When W4MoCAs4 [P3m1] (-1.5% biaxial strain in the (11-20) plane) is calculated with PBE, the density of states within about 0.2 eV of the Fermi level is 0.454 states/eV per atom, the energy relative to the unstrained cell is 8.692 meV/atom and the mean in-plane stress, positive in tension is -6.417 GPa.
In experiments on unstrained FeCr2O4 (Fd-3m), the volume is 10.50 Å³/atom (diffraction). When FeCr2O4 [Fd-3m] (-2% biaxial strain in the (001) plane) is calculated with PBEsol, the volume is 10 Å³/atom.
When In2Ga3As3P2 [R3m] is calculated with PET-OMat-S (machine-learned potential), the bulk modulus is 59 GPa.
We ran PBEsol on Sr2AlVO6 [Fm-3m] and found that its density is 5.330 g/cm³, its mean distance to the nearest neighbour is 2.043 Å, its lattice constant a is 7.577 Å and its mean distance from the Al site to its 6 nearest neighbours is 1.909 Å.
We ran PBEsol on IrPt2NiSi4 [Pm] (-4.5% biaxial strain in the (001) plane, other dimensions held) and found that its density of states within about 0.2 eV of the Fermi level is 0.226 states/eV per atom, its energy relative to the unstrained cell is 95.63 meV/atom and its mean in-plane stress, positive in tension is -27.22 GPa.
We ran PBEsol on trigonal kalsilite (KAlSiO4) (-3% biaxial strain in the (0001) plane) and found that its static dielectric constant is 6.
We ran PET-OMat-S (machine-learned potential) on FePt3Ni2 [P2/m] and found that its formation energy is -0.2 eV/atom.
Experimentally, BP (F-43m) has a smallest direct gap of 4.25 eV (film, photo- and electroreflectance). We ran PBE+D3 on zinc-blende boron phosphide [F-43m] and found that its calculated smallest direct gap is 3.415 eV.
As measured, HfO2 (P21/c) has a shear modulus of 109.2 GPa (powder, sonic resonance at room temperature). As measured, HfO2 (monoclinic, P21/c) has a Young's modulus of 240 GPa (298 K). When rutile hafnium oxide is calculated with PBEsol, the shear modulus (Hill average) is 106.6 GPa, the Young's modulus (Hill average) is 276.9 GPa, the elastic constant C11 is 284.1 GPa, the elastic constant C12 is 201.7 GPa and the elastic constant C13 is 157.6 GPa.
When Co2NiSi6 [Cmmm] is calculated with PET-OMat-S (machine-learned potential), the formation energy is -0.4 eV/atom.
We ran r2SCAN on a two-dimensional structure of ScGeBiTe4 and found that its hole mass (harmonic mean over directions) is 0.422 m_e.
We ran MACE-MPA-0 (machine-learned potential) on MgCdZn2O4 [P1] and found that its bulk modulus is 96 GPa.
When InGa2BN4 [P3m1] (at 8 GPa) is calculated with rev-vdW-DF2, the mean electron effective mass is 0.21 m_e.
When wurtzite zinc sulfide [P63mc] is calculated with r2SCAN (remark: doubtful), the lowest optical phonon at the zone centre (negative if imaginary) is 92.82 cm⁻¹.
We ran optB88-vdW on Sn3GeO4 [Cm] (at 6 GPa) and found that its volume is 16 Å³/atom.
When a two-dimensional structure of TiVO4 (+1.6% biaxial strain in its plane) is calculated with LDA (VWN), the net magnetic moment is 0.2 μB/atom.
When Ga3InN4 [Amm2] is calculated with revTPSS, the hole mass (harmonic mean over directions) is 0.229 m_e.
We ran PBEsol on Hf2GeSiO8 [Cmm2] (on the lattice of Pb2GeSiO8) and found that its mean distance to the nearest neighbour is 1.911 Å and its mean distance from the Hf site to its 6 nearest neighbours is 2.103 Å.
We ran PBE on KCu2NbSe4 [Ama2] (-1.6% biaxial strain in the (001) plane) and found that its energy relative to the unstrained cell is 1.926 meV/atom and its mean in-plane stress, positive in tension is -0.642 GPa.
In the lab, Bi (R-3m) shows a volume of 35.38 Å³/atom (diffraction). We ran PBE on bcc bismuth and found that its volume is 32 Å³/atom.
When HfZrO4 (HZO) [P-4m2] (+3.6% uniaxial strain along [001], other dimensions held) is calculated with PBEsol, the mean distance to the nearest neighbour is 2.056 Å, the shortest distance from O to its first shell of neighbours is 2.050 Å and the longest distance from O to its first shell of neighbours is 2.062 Å.
We ran LDA on SiSn [Cm] (+1.5% uniaxial strain along [010]) and found that its volume is 26 Å³/atom.
When Li2Ni3F8 [R-3m] is calculated with rev-vdW-DF2, the formation energy is -2.1 eV/atom.
When WO3 [Pm-3m] (-3% uniaxial strain along [110]) is calculated with PBEsol (remark: doubtful), the lowest optical phonon at the zone centre (negative if imaginary) is -312.9 cm⁻¹.
Experiment gives PbSnS2 (teallite, Pnma) a density of 6.36 g/cm³ (measured specific gravity). When PbSnS2 [R-3m] is calculated with PBE, the density is 6.216 g/cm³, the mean distance to the nearest neighbour is 2.948 Å, the lattice constant a is 4.192 Å, the lattice constant c is 20.54 Å and the mean distance from the S site to its 6 nearest neighbours is 2.965 Å.
When C (Fd-3m) is measured, the highest zone-centre phonon is 1332 cm⁻¹ (diamond, single crystal, Raman). We ran PBE+D4 on cubic diamond (carbon) (remark: without LO-TO splitting) and found that its highest zone-center phonon frequency is 1305 cm-1.
When TlGaTi2S6 [Pmm2] (-0.5% uniaxial strain along [100]) is calculated with PBEsol, the longest distance from Ti to its first shell of neighbours is 2.580 Å and the mean transverse strain is 0.217 %.
We ran PBE on CoNi4Si10 [I4/mmm] (+0.5% biaxial strain in the (001) plane) and found that its strain normal to the (001) plane is -0.723 %.
We ran B3LYP on β-Ge3N4 [P63/m] and found that its calculated band gap is 4.0 eV.
When SrPb2TeO6 [Fm-3m] is calculated with PBE, the formation energy is -1.4 eV/atom.
When Mg2Zn4SSe5 [P3m1] (-0.8% biaxial strain in the (0001) plane) is calculated with PBE, the lattice constant a is 4.039 Å, the lattice constant c is 20.22 Å, the density is 4.285 g/cm³, the mean distance to the nearest neighbour is 2.469 Å, the shortest distance from Mg to its first shell of neighbours is 2.530 Å and the longest distance from Mg to its first shell of neighbours is 2.601 Å.
We ran PBE on Li2TiO3 (lithium metatitanate) [C2/c] (-2.4% biaxial strain in the (001) plane) and found that its longest distance from O to its first shell of neighbours is 2.246 Å and its strain normal to the (001) plane is 0.941 %.